PBE+D3(BJ) predicts that a neutral molybdenum vacancy (site 3 of 3) in trigonal WMo3S4Se4 in No. 156 (pure-element reservoirs, 36-atom supercell) has a ΔEf of 5.76 eV.
Experimentally, SiO2 (phase not stated) has a formation enthalpy of -910.7 kJ/mol (298 K). MACE-MPA-0 (machine-learned potential) predicts that seifertite (SiO2) in Pbcn has a formation energy per atom of -2.72 eV atom⁻¹.
GGA-PBEsol predicts that tetragonal ordered Mg0.2Hg0.8Te(100) in No. 119 (9.2 Å thick film) has a mean nearest-neighbor separation of 2.764 angstrom, a film thickness t from the outermost nuclear positions of 7.493 angstrom and a minimum atomic pair distance r_min of 2.748 angstrom.
GGA-PBEsol predicts that substitutional nitrogen on the oxygen site (site 2 of 4) in tetragonal Sr3Hf2TaO9 in No. 123 (substitution level 1/18) has a DOS within ~0.4 eV of EF of 0.108 states/eV per atom.
HSE06@PBE gives the (11-20) surface of MgCdTe2 in P3m1 (9.2 Å film) a calculated min. direct gap of 2.749 eV.
r2SCAN meta-GGA gives a neutral calcium vacancy in tetragonal SrCaTi2O6 in No. 121 (pure-element reservoirs, 40-atom supercell) (remark: doubtful: it includes the strain energy of another functional's geometry) a ΔEf of 9.61 eV.
PET-OMat-S (machine-learned potential) gives a sheet of TiSnSe4 in P2/m (1 layer) (remark: doubtful: it includes the strain energy of another functional's geometry) a formation energy per atom of -0.67 eV atom⁻¹.
MACE-MPA-0 (machine-learned potential) gives a neutral oxygen vacancy (site 5 of 6) in orthorhombic ordered Hf0.25Zr0.75O2 in No. 25 (pure-element reservoirs, 24-atom supercell) a ΔEf of 6.03 eV.
r2SCAN meta-GGA gives rhombohedral Pb2Sn2S3Se in No. 160 a calculated max. energy gap near EF of 0.289 eV and a calculated gap between the highest occupied and lowest unoccupied levels of 0.289 eV.
GGA-PBEsol gives the (010) surface of LiB2C4 in Amm2 (11.8 Å film) a surface energy of 3.67 J/m^2.
GGA-PBEsol predicts that monoclinic Li2ScBiS4(010) in No. 12 (7.6 Å thick film) has an E_vac − E_CBM of 3.22 eV.
PW91 gives a neutral P vacancy in B6P in R-3m (28-atom cell, P-rich) (remark: doubtful: it includes the strain energy of another functional's geometry) a ΔEf of 6.45 eV.
GGA-PBE predicts that substitutional mercury on the indium site (site 1 of 4) in trigonal Al4In4Sb5As3 in No. 156 (25% Hg-doped) has a calculated gap between the highest occupied and lowest unoccupied levels of 0.000 eV.
SevenNet-0+D3(BJ) (machine-learned potential) gives tetragonal Ba4Zr2HfPbO12 in No. 139 a bulk modulus K of 144 GPa.
Measurements on CdTe (P63mc) find a band gap of 1.47 eV (film, UV-Vis absorption). HSE06@PBE predicts that the (10-10) surface of wurtzite CdTe in P63mc (15.8 Å film) has a calculated min. direct gap of 1.843 eV.
r2SCAN meta-GGA predicts that monoclinic magnesium metavanadate(110) in No. 12 (6.4 Å thick film) has a surface energy of 0.66 J/m^2.
r2SCAN meta-GGA gives Ag substituting for Pd in Pd in Fm-3m (1 in 27) (remark: doubtful: it includes the strain energy of another functional's geometry) an energy of substitution of -0.09 eV.
In experiments on GeS0.5Se0.5 (alloy, Pnma), the ionisation energy is 5.6 eV (XPS). GGA-PBEsol gives an isolated sheet of monoclinic ordered GeS0.5Se0.5 in No. 11 (2-layer-thick film) an E_vac − E_VBM of 4.86 eV.
r2SCAN meta-GGA gives the (11-20) surface of BaSi2 in P6/mmm (8.2 Å film) (remark: doubtful: it includes the strain energy of another functional's geometry) a surface energy of 0.34 J/m^2.
GGA-PBE gives monoclinic HfVS4 in No. 10 a total magnetic moment per atom of 0.17 μB/atom.
GGA-PBEsol predicts that Ti3Co3Ge2Si in P-6 has a mean atomic volume of 13.0 Å³ per atom.
GGA-PBEsol predicts that SnPbSi2S6 in R3 has a crystallographic density Dx of 3.614 g/cm^3, a mean nearest-neighbor separation of 2.210 angstrom, a lattice parameter a of 6.545 angstrom, a lattice parameter c of 21.34 angstrom, an average distance between Pb and its 6 nearest neighbours of 2.929 angstrom and an average distance between Sn and its 6 nearest neighbours of 2.851 angstrom.
r2SCAN meta-GGA predicts that an isolated sheet of monoclinic ordered W0.5Mo0.5Se2 in No. 12 (2-layer-thick film) has an E_vac − E_CBM of 3.88 eV.
MS2 predicts that a neutral aluminum vacancy (site 1 of 2) in rhombohedral ScAl2InO6 in No. 146 (supercell size: 40 atoms) has a total spin moment per cell of 3 Bohr magnetons and a maximum site-projected spin moment of 0.515 Bohr magnetons.
GGA-PBEsol predicts that the (010) surface of W3Mo2 in Fmmm (4.5 Å film) has a DOS within ~0.2 eV of EF of 0.919 states/eV per atom.
r2SCAN+D3(BJ) gives an isolated sheet of monoclinic ZrSnS2Se2 in No. 6 (2-layer-thick film) (remark: doubtful: the gap is so narrow that the bands may be crossed or inverted) a calculated energy band gap of 0.03 eV.
GGA-PBE predicts that an isolated sheet of monoclinic ordered W0.5Mo0.5O3 in No. 6 (2-layer-thick film) (remark: doubtful) has an E_vac − E_VBM of 8.76 eV.
DFT-LDA predicts that substitutional nitrogen on the sulfur site (next to 5 Zr) in tetragonal HfZr3Si4S4 in No. 107 (substitution level 1/8) has a calculated gap between the highest occupied and lowest unoccupied levels of 0.000 eV.
PBE+D3(BJ) gives an isolated sheet of rhombohedral MoSTe in No. 160 (thickness 1 layer) (remark: doubtful) an E_vac − E_CBM of 3.27 eV.
PBE+D4 predicts that tetragonal Li3Ag2(110) in No. 123 (6.7 Å thick film) has an electron work function of 3.55 eV.
GGA-PBEsol predicts that orthorhombic ThReB4 in No. 65 has a DOS within ~0.4 eV of EF of 0.283 states/eV per atom.
WC predicts that the (001) surface of Fe2Pt3Ni in P2/m (19.8 Å film) (remark: doubtful: it includes the strain energy of another functional's geometry) has a surface energy of 2.13 J/m^2.